At the HSE06 level, Si_Ga (site 6 of 6) in AsGa3PSb (space group Pm) (1 in 12) shows a calculated largest E_g near the Fermi energy of 0.419 eV and a calculated energy gap between occupied and unoccupied states of 0.000 eV.
At the r2SCAN level, V_Ba× (site 2 of 2) in BaO2 (space group Cmce) (24-atom cell) shows a calculated largest E_g near the Fermi energy of 3.153 eV and a calculated energy gap between occupied and unoccupied states of 0.000 eV.
According to r2SCANh, double perovskite AlO6Sr2Ta (space group Fm-3m) has a calculated largest E_g near the Fermi energy of 5.066 eV and a calculated energy gap between occupied and unoccupied states of 5.066 eV.
At the HSE06 level, As substituting for Te (site 2 of 4) in Cd4ZnSTe4 (space group Cm) (1 in 12) shows a calculated largest E_g near the Fermi energy of 1.256 eV and a calculated energy gap between occupied and unoccupied states of 0.000 eV.
According to HSE06, CuMoO4-III (space group P-1) (remark: not the ground state) has a calculated largest E_g near the Fermi energy of 2.569 eV, a calculated energy gap between occupied and unoccupied states of 2.569 eV and a largest local magnetic moment (spin contribution) of 0.771 μ_B.
At the HSE06 level, La_Ba in BaCuN (space group P42/mmc) (1 in 8) shows a calculated largest E_g near the Fermi energy of 0.255 eV and a calculated energy gap between occupied and unoccupied states of 0.000 eV.
According to HSE06, CsLaTe2 (space group R-3m) has a calculated largest E_g near the Fermi energy of 2.385 eV and a calculated energy gap between occupied and unoccupied states of 2.385 eV.
According to BEEF-vdW, Te substituting for I (5-fold site) in CsCaI3 (space group Cmcm) (1 in 18) has a calculated largest E_g near the Fermi energy of 2.625 eV and a calculated energy gap between occupied and unoccupied states of 0.628 eV.
According to PBE0, SrCaS2O8 (space group P-3m1) has a calculated largest E_g near the Fermi energy of 7.914 eV and a calculated energy gap between occupied and unoccupied states of 7.914 eV.
At the LDA+U level, a vanadium-for-Sb substitution (3-fold site) in stibnite S3Sb2 (12.5% V) shows a calculated largest E_g near the Fermi energy of 0.761 eV and a calculated energy gap between occupied and unoccupied states of 0.761 eV. Experimentally, undoped S3Sb2 (Pnma) has a band gap of 1.7 eV (0 K).
At the HSE06 level, a neutral S vacancy in SrLaAuSTe2 (space group Cmcm) (36-atom cell) shows a calculated largest E_g near the Fermi energy of 1.387 eV and a calculated energy gap between occupied and unoccupied states of 1.387 eV.
At the HSE06 level, Cd_Ga (4-fold site) in Ga4MgO8Zn (space group R3m) (1 in 16) shows a calculated largest E_g near the Fermi energy of 4.013 eV, a calculated energy gap between occupied and unoccupied states of 0.000 eV, a M_tot per cell of 1 μ_B and a largest local magnetic moment (spin contribution) of 0.079 μ_B. In the lab, undoped Zn0.5Mg0.5Ga2O4 (alloy, spinel, Fd-3m) shows an optical gap of 4.75 eV (single crystal, 298 K, direct, from α² extrapolation, optical absorption).
According to HSE06, Hg_Au in a sheet of Au2F8Sn (1 in 6) (remark: doubtful) has a calculated largest E_g near the Fermi energy of 2.002 eV.
According to HSE06, Sr_Ba (4-fold site) in Ba3Sb3Y (space group C2/c) (1 in 12) has a calculated largest E_g near the Fermi energy of 0.764 eV and a calculated energy gap between occupied and unoccupied states of 0.764 eV.
At the DD-r2SCANH level, Sn_Pb in BaO6PbTi2 (space group Amm2) (1 in 4) shows a calculated largest E_g near the Fermi energy of 3.457 eV and a calculated energy gap between occupied and unoccupied states of 3.457 eV.
At the N12 level, In6S2Se3Te (space group P3m1) shows a calculated largest E_g near the Fermi energy of 0.356 eV and a calculated energy gap between occupied and unoccupied states of 0.356 eV.
At the r2SCAN0 level, Se_S (site 3 of 4) in S4SnW (space group P-3m1) (1 in 24) shows a calculated largest E_g near the Fermi energy of 0.991 eV and a calculated energy gap between occupied and unoccupied states of 0.991 eV.
According to HSE06, Ni_Cu (site 2 of 2) in monoclinic Cu2S3Sn (1 in 12) has a calculated largest E_g near the Fermi energy of 0.717 eV, a calculated energy gap between occupied and unoccupied states of 0.717 eV, a M_tot per cell of 1 μ_B and a largest local magnetic moment (spin contribution) of 0.952 μ_B.
According to HSE06, V_F× (site 1 of 3) in CrF6GaIn (space group C2) (27-atom cell) has a calculated largest E_g near the Fermi energy of 2.460 eV, a calculated energy gap between occupied and unoccupied states of 2.460 eV, a M_tot per cell of 11 μ_B and a largest local magnetic moment (spin contribution) of 3.355 μ_B.
At the evGW0@r2SCAN level, CrKO8S2 (space group P-3) shows a calculated largest E_g near the Fermi energy of 6.733 eV and a calculated energy gap between occupied and unoccupied states of 6.733 eV.
According to HSE06, Sb substituting for As in ZrCuSiAs-type LaZnAsO (space group P4/nmm) (25% Sb) has a calculated largest E_g near the Fermi energy of 1.151 eV and a calculated energy gap between occupied and unoccupied states of 1.151 eV. Experiment gives undoped LaZnAsO (tetragonal ZrCuSiAs-type, P4/nmm) a band gap of 1.5 eV (quoted from earlier work).
According to GW (G0W0 from r2SCAN), F6HfV (space group Fm-3m) has a calculated largest E_g near the Fermi energy of 5.982 eV and a calculated energy gap between occupied and unoccupied states of 4.407 eV.
At the HSE06 level, V_Li× (site 1 of 2) in IrLi3O4 (space group P-1) (32-atom cell) shows a calculated largest E_g near the Fermi energy of 0.919 eV, a calculated energy gap between occupied and unoccupied states of 0.000 eV, a M_tot per cell of 1 μ_B and a largest local magnetic moment (spin contribution) of 1.161 μ_B.
At the HSE06 level, As2K2Ti (space group Ibam) shows a calculated largest E_g near the Fermi energy of 0.947 eV and a calculated energy gap between occupied and unoccupied states of 0.947 eV.
According to DD-r2SCANH, CdTe6Zn5 (space group P3m1) has a calculated largest E_g near the Fermi energy of 2.159 eV and a calculated energy gap between occupied and unoccupied states of 2.159 eV.
At the HSE06 level, InO4Rb2Tl (space group P2/m) shows a calculated largest E_g near the Fermi energy of 2.449 eV and a calculated energy gap between occupied and unoccupied states of 2.449 eV.
According to evGW@r2SCAN, BCuO2 (space group I-42d) has a calculated largest E_g near the Fermi energy of 3.431 eV and a calculated energy gap between occupied and unoccupied states of 3.431 eV.
According to PBEsol, Mg_In in AlIn2Sb3 (space group Cm) (1 in 10) has a calculated largest E_g near the Fermi energy of 0.308 eV and a calculated energy gap between occupied and unoccupied states of 0.000 eV.
At the PBEsol level, V_Al× (next to 1 As and 3 Sb) in Al2AsGaSb2 (space group Cm) (36-atom cell) shows a calculated largest E_g near the Fermi energy of 0.490 eV and a calculated energy gap between occupied and unoccupied states of 0.000 eV.
At the DD-RSH-CAM level, a neutral Sn-on-Pb antisite in PbBi2SnO6 (space group R-3) (40-atom cell) shows a calculated largest E_g near the Fermi energy of 2.491 eV and a calculated energy gap between occupied and unoccupied states of 2.491 eV.
At the PBEsol+U level, Ag2Cr2O7 (space group C2/m) shows a calculated largest E_g near the Fermi energy of 1.101 eV and a calculated energy gap between occupied and unoccupied states of 1.101 eV.
According to rMS-RPBEl, In_Zn in Na2SnTe4Zn (space group I-4) (1 in 4) has a calculated largest E_g near the Fermi energy of 1.332 eV and a calculated energy gap between occupied and unoccupied states of 0.000 eV.